Computed values

We ran DFT-r2SCAN on hexagonal Sn2Se in P63/mmc, no. 194 (remark: doubtful) and found that its D(E) averaged from about 0.2 eV below to about 0.2 eV above EF is 0.414 states/eV per atom.
When monoclinic ZnCaP in C2/m, no. 12 is calculated with HSE12s, the polycrystalline transverse sound velocity is 3.108 km/s and the Debye temperature from elastic wave velocities is 369.7 K.
We ran DD-RSH-CAM on monoclinic K3Cs5S2Se2 in Cm, no. 8 (+2.4% uniaxial deformation along [100]) and found that its calculated band-gap energy is 3.98 eV.
When CuAgGeS2Te in Cm (+1.5% biaxial strain in the (010) plane) is calculated with PET-MAD-S 1.6 (machine-learned potential), the cell volume per atom is 23.4 A^3/atom.
When rhombohedral Ga2B5N6P in R3m, no. 160 is calculated with DFT-HSE06, the formation energy per atom is -0.47 eV/atom.
When trigonal ordered ZnSe0.5Te0.5 in P3m1, no. 156 is calculated with DFT (LDA), the electron effective mass is 0.07 m0.
We ran DFT-HSE06 on cubic GaAuYCd in F-43m, no. 216 (remark: doubtful) and found that its D(E) averaged from about 0.2 eV below to about 0.2 eV above EF is 0.357 states/eV per atom and its ⟨vF⟩ is 8.006 10⁵ m/s.
When MgPt2In in Pmm2 is calculated with DFT-r2SCAN (remark: without LO-TO splitting), the highest Γ-point phonon frequency is 248 cm⁻¹.
When monoclinic Hg2CdMg3Te6 in C2/m, no. 12 is calculated with DFT-HSE06, the formation energy per atom is -0.55 eV/atom.
We ran DFT (LDA) on HfZr3N4 in Pm-3m and found that its D(E) averaged from about 0.2 eV below to about 0.2 eV above EF is 0.330 states/eV per atom.
When La4Mg3Ga in R-3m (at 3 GPa) is calculated with DFT-r2SCAN, the wavenumber of the lowest-lying optical phonon at the Brillouin zone centre (negative if imaginary) is 67.59 cm⁻¹.
When hexagonal YNaO2 in P63/mmc, no. 194 (+2% uniaxial deformation along [11-20]) is calculated with DSH, the calculated direct band gap is 7.182 eV.
We ran DFT-PBEsol on rhombohedral Sn2RbCsO3 in R-3m, no. 166 ((10-10) biaxial strain, ε∥ = -2.4%, ε⊥ = 0) and found that its wavenumber of the lowest-lying optical phonon at the Brillouin zone centre (negative if imaginary) is 42.46 cm⁻¹.
When chalcopyrite MgSiAs2 in I-42d (+1.6% biaxial strain in the (100) plane) is calculated with DFT-r2SCAN, the cell volume per atom is 23.8 A^3/atom.
When VAu4 in C2/m is calculated with HISS, the calculated band-gap energy is 0.00 eV.
When orthorhombic Co5Ge in Amm2, no. 38 is calculated with DFT-HSE06, the total magnetic moment per atom is 1.57 μB per atom.
We ran DFT (LDA) on orthorhombic PtPdMg2Sr2Si4 in C222, no. 21 (+1.5% (100) biaxial strain) and found that its calculated band-gap energy is 0.00 eV.
We ran Stillinger-Weber (force field) on rhombohedral Zn3Hg2S3Se2 in R3m, no. 160 and found that its cell volume per atom is 22.9 A^3/atom.
When orthorhombic ZnMgNa2B2N4 in C222, no. 21 is calculated with DFT-r2SCAN, the calculated band-gap energy is 1.96 eV.
We ran DFT-HSE06 on tetragonal In4GeS3 in I4/mmm, no. 139 (-1% uniaxial deformation along [100]) and found that its cell volume per atom is 22.0 A^3/atom.
When W2Mo3 in I4/mmm is calculated with N12, the cell volume per atom is 15.6 A^3/atom.
We ran BEEF-vdW on tetragonal PdHfAg in P4/nmm, no. 129 and found that its cell volume per atom is 18.6 A^3/atom.
When orthorhombic CdMg5S3Se3 in Pmm2, no. 25 is calculated with PET-OMat-S (machine-learned potential), the formation energy per atom is -1.17 eV/atom.
We ran DFT-r2SCAN on rhombohedral ZnGeN2 in R-3m, no. 166 and found that its cell volume per atom is 9.5 A^3/atom. Experimentally, ZnGeN2 (Pna21) has a volume of 11.40 Å³/atom (diffraction).
We ran PBEsol+SOC on orthorhombic Al2InNAs2 in Immm, no. 71 and found that its D(E) averaged from about 0.2 eV below to about 0.2 eV above EF is 0.275 states/eV per atom.
We ran PET-MAD-S 1.6 (machine-learned potential) on cubic ordered In0.25Al0.75As in P-43m, no. 215 (under uniaxial strain of +1.6% in the [001] direction, other dimensions fixed) and found that its strain energy per atom is 1.959 meV atom⁻¹ and its uniaxial stress σ (positive in tension) is 1.561 GPa.
We ran BEEF-vdW on triclinic AuN2Te in P-1, no. 2 and found that its harmonic mean of the directional hole effective masses is 2.246 m0.
When Nb3CrC4 in Pm-3m (-2% biaxial strain in the (001) plane) is calculated with DFT-PBEsol, the cell volume per atom is 10.2 A^3/atom.
We ran DFT-PBEsol on cubic Mo3HfN4 in Pm-3m, no. 221 (lattice fixed to that of HfTi3N4) and found that its D(E) averaged from about 0.2 eV below to about 0.2 eV above EF is 0.694 states/eV per atom.
When Hg2Zn3S2Te3 in Imm2 (+1% uniaxial strain along [100]) is calculated with DFT-PBEsol, the strain energy per atom is 0.475 meV atom⁻¹ and the uniaxial stress σ (positive in tension) is 0.571 GPa.
We ran DFT-HSE06 on tetragonal Ag2BaO2 in I41/amd, no. 141 and found that its a is 5.930 Å, its unit-cell edge length c is 10.72 Å, its theoretical density is 6.786 g cm⁻³ and its mean nearest-neighbour (NN) spacing is 2.173 Å.
We ran MACE-MPA-0 (machine-learned potential) on tetragonal MnK2Cl4Br2 in I4/mmm, no. 139 (-1.2% (001) biaxial strain) and found that its strain energy per atom is 0.491 meV atom⁻¹ and its average in-plane stress (tensile positive) is -0.224 GPa.